{"compound": "B19 WIr", "space_group": "Pmma", "method": "PBEsol", "volume [Å³ per atom]": 15, "lab value": "volume = 14.78 Å³/atom (diffraction)"}
{"compound": "cubic NiSeTe", "space_group": "P2₁3", "system": "under 2.5 GPa pressure", "method": "r2SCAN", "volume [Å³ per atom]": 19}
{"compound": "monoclinic silver aluminum gallium selenide Ag₄AlGa₃Se₈", "space_group": "C2", "method": "r2SCAN", "volume [Å³ per atom]": 25}
{"compound": "tetragonal intermetallic Pd₃Mg", "space_group": "I4/mmm", "method": "PBEsol", "volume [Å³ per atom]": 15}
{"compound": "tetragonal magnesium zirconium rhodium germanide Mg₂ZrRh₄Ge", "space_group": "P4/mmm", "method": "SOGGA", "volume [Å³ per atom]": 15}
{"compound": "trigonal intermetallic V₂Os", "space_group": "P3̄m1", "method": "PBEsol", "volume [Å³ per atom]": 13}
{"compound": "tetragonal intermetallic CuRuTa₂", "space_group": "P4/mmm", "method": "PET-OMat-S (machine-learned potential)", "volume [Å³ per atom]": 16}
{"compound": "rock-salt cobaltous oxide", "system": "(110)-plane biaxial strain: -0.8%", "method": "SOGGA", "remark": "not the ground state", "volume [Å³ per atom]": 9, "lab value": "unstrained CoO (Fm-3m): volume = 9.68 Å³/atom (diffraction)"}
{"compound": "rhombohedral molybdenum telluride Mo₃Te₄", "space_group": "R3̄", "method": "r2SCAN", "volume [Å³ per atom]": 26, "lab value": "volume = 24.94 Å³/atom (293 K, diffraction)"}
{"compound": "tetragonal sodium lithium molybdenum oxide NaLi₂MoO₄", "space_group": "I4̄", "method": "r2SCAN", "volume [Å³ per atom]": 12}
{"compound": "triclinic lanthanum yttrium scandium oxide LaY₅Sc₂O₁₂", "space_group": "P1", "method": "PBEsol", "volume [Å³ per atom]": 14}
{"compound": "monoclinic Ba₃Cu₆Ge₂Si", "space_group": "C2/m", "method": "r2SCAN", "volume [Å³ per atom]": 22}
{"compound": "orthorhombic AsB₅N₄", "space_group": "Imm2", "method": "PET-MAD-S 1.6 (machine-learned potential)", "volume [Å³ per atom]": 7}
{"compound": "tetragonal intermetallic Ti₈AgPdZn₂", "space_group": "I4/mmm", "method": "r2SCAN", "volume [Å³ per atom]": 16}
{"compound": "tetragonal scandium iridium ruthenium boride ScIrRuB₂", "space_group": "I4̄m2", "method": "HSE06", "volume [Å³ per atom]": 12}
{"compound": "orthorhombic silver zinc gallium sulfide AgZn₂GaS₄", "space_group": "Aem2", "method": "HSE06", "volume [Å³ per atom]": 21}
{"compound": "TiNbCu4Al2", "space_group": "P4/mmm", "system": "+1% biaxial strain in the (001) plane", "method": "PET-OMat-S (machine-learned potential)", "volume [Å³ per atom]": 14}
{"compound": "trigonal calcium lead chloride Ca₂PbCl₆", "space_group": "P3̄1m", "system": "(0001)-plane biaxial strain: -1.5%", "method": "rev-vdW-DF2", "volume [Å³ per atom]": 28}
{"compound": "tetragonal intermetallic VFe", "space_group": "P4/nmm", "method": "r2SCAN-L", "remark": "doubtful", "volume [Å³ per atom]": 12, "lab value": "VFe (Pm-3m): volume = 12.32 Å³/atom (diffraction)"}
{"compound": "hexagonal niobium vanadium nitride Nb₂V₃N₅", "space_group": "P6̄m2", "method": "PET-OMat-S (machine-learned potential)", "volume [Å³ per atom]": 10}
{"compound": "InTe2", "space_group": "P-3m1", "system": "+1% biaxial strain in the (10-10) plane", "method": "r2SCAN", "volume [Å³ per atom]": 31}
{"compound": "triclinic C₇H₃ClN₂O₂", "space_group": "P1̄", "system": "(001)-plane biaxial strain: +2.25%", "method": "r2SCAN+rVV10", "volume [Å³ per atom]": 12, "lab value": "unstrained C7H3ClN2O2 (P-1): volume = 12.91 Å³/atom (294 K, diffraction)"}
{"compound": "monoclinic C₃H₅AuFN", "space_group": "P2₁/m", "method": "rVV10", "volume [Å³ per atom]": 11}
{"compound": "hexagonal intermetallic TaWIr₆", "space_group": "P6̄m2", "method": "r2SCAN", "volume [Å³ per atom]": 15}
{"compound": "monoclinic Ge₃Hf₄Si₅", "space_group": "Cm", "method": "r2SCAN", "volume [Å³ per atom]": 17}
{"compound": "monoclinic O₈Si₃Sn", "space_group": "C2", "system": "(001)-plane biaxial strain: +3%", "method": "r2SCAN", "volume [Å³ per atom]": 16}
{"compound": "rhombohedral titanium chromium boride Ti₃CrB₄", "space_group": "R3̄m", "method": "r2SCAN", "volume [Å³ per atom]": 11}
{"compound": "V4Mn", "space_group": "I4/m", "method": "r2SCAN+rVV10", "volume [Å³ per atom]": 12}
{"compound": "monoclinic intermetallic Pd₂Pt₇AuAg", "space_group": "Cm", "system": "(010)-plane biaxial strain: -0.5%", "method": "EAM (force field)", "volume [Å³ per atom]": 15}
{"compound": "hexagonal PSb₂Sr₃", "space_group": "P6̄2m", "method": "TM", "volume [Å³ per atom]": 33}
{"compound": "orthorhombic CH₂ClI", "space_group": "Pna2₁", "system": "(001)-plane biaxial strain: -1%", "method": "rVV10", "volume [Å³ per atom]": 19, "lab value": "unstrained CH2ClI (Pna21): volume = 20.71 Å³/atom (180 K, diffraction)"}
{"compound": "monoclinic Ag₅SbTe₄", "space_group": "C2/m", "method": "r2SCAN", "volume [Å³ per atom]": 26}